Calculated properties

Formula; Space group; System; Method; Remark; Result; measured
La3Ti2CoO9; P4/mmm; at 16 GPa; DFT-LDA; -; "lattice constant a 3.779 Å; lattice constant c 11.13 Å; density 7.470 g/cm³; mean distance to the nearest neighbour 2.004 Å; mean distance from the Co site to its 6 nearest neighbours 1.863 Å"; -
niobium(III) nitride; No. 225; -; revPBE; -; "density of states within about 0.2 eV of the Fermi level 0.456 states/eV per atom; mean Fermi velocity 8.621 10⁵ m/s"; -
Al1 Ga3 N3 P1; No. 156; -; PET-MAD-S 1.6 (machine-learned potential); -; formation energy -0.5 eV/atom; -
cuprite dicopper oxide; -; under biaxial strain of -0.75% in the (001) plane; PET-OMat-S (machine-learned potential); without LO-TO splitting; highest zone-center phonon 621 cm-1; unstrained Cu2O (cuprite, Pn-3m): highest zone-centre phonon = 605 cm⁻¹ (single crystal, infrared reflectance with Kramers-Kronig transformation)